compound & symmetry & system & method & result & experimental value \\
\hline
orthorhombic CePtSi$_{2}$ & Cmcm & biaxial ε$_{∥}$ = +1%, (100) plane & PBE & unit-cell edge length a 4.233 Å; b-axis lattice constant 16.89 Å; lattice parameter c 4.288 Å; mass density 8.476 g/cm³; mean nearest-neighbour distance 2.613 Å; shortest Si–neighbor distance in the first coordination shell 2.432 Å & CePtSi2 (Cmcm): a = 4.288, b = 16.718, c = 4.238 Å (diffraction, on the paper's own axes) \\
AgNiAsCl & R3m & - & PBEsol & unit-cell edge length a 3.264 Å; lattice parameter c 22.55 Å; mass density 6.633 g/cm³; mean nearest-neighbour distance 2.391 Å; shortest Ni–neighbor distance in the first coordination shell 2.305 Å; longest Ni–neighbour distance in the first coordination sphere 2.494 Å & - \\
MnV2O6 & C2/c & - & PBE+U & unit-cell edge length a 10.34 Å; b-axis lattice constant 9.355 Å; lattice parameter c 5.960 Å; angle between the a and c axes of the conventional cell 110.8 deg & - \\
monoclinic Sn$_{2}$OF$_{2}$ & C2/m & biaxial ε$_{∥}$ = +1%, (001) plane & rev-vdW-DF2 & unit-cell edge length a 9.302 Å; b-axis lattice constant 7.986 Å; lattice parameter c 5.140 Å; mass density 5.118 g/cm³; mean nearest-neighbour distance 2.134 Å; shortest O–neighbor distance in the first coordination shell 2.079 Å & Sn2OF2 (C2/m): a = 9.296, b = 8.076, c = 5.074 Å (diffraction structure determination, on the paper's own axes); unstrained Sn2OF2 (C2/m): density = 5.11 g/cm³ (single crystal, measured density) \\
tetragonal Fe$_{2}$SeTe & P4mm & - & rev-vdW-DF2 & unit-cell edge length a 3.564 Å; lattice parameter c 6.094 Å; mass density 6.827 g/cm³; mean nearest-neighbour distance 2.430 Å; shortest Fe–neighbor distance in the first coordination shell 2.387 Å; longest Fe–neighbour distance in the first coordination sphere 2.561 Å & - \\
orthorhombic FeCo$_{3}$PtNi$_{3}$ & Pmm2 & - & PBEsol & unit-cell edge length a 2.539 Å; b-axis lattice constant 8.087 Å; lattice parameter c 4.371 Å; mass density 11.17 g/cm³; mean nearest-neighbour distance 2.450 Å; shortest Co–neighbor distance in the first coordination shell 2.418 Å & - \\
hexagonal RhCuAl$_{6}$ & P-6m2 & at 2.5 GPa & PBEsol & unit-cell edge length a 4.274 Å; lattice parameter c 7.522 Å; mass density 4.581 g/cm³; mean nearest-neighbour distance 2.461 Å; avg. NN distance at the Rh site (11 neighbors) 2.647 Å & - \\
CaC2-type BaO$_{2}$ & - & - & PBEsol & unit-cell edge length a 3.773 Å; mass density 5.849 g/cm³; mean nearest-neighbour distance 1.865 Å; shortest O–neighbor distance in the first coordination shell 1.478 Å; longest O–neighbour distance in the first coordination sphere 1.478 Å & a = 5.351 Å (tetragonal), density = 5.43 g/cm³ (tetragonal) \\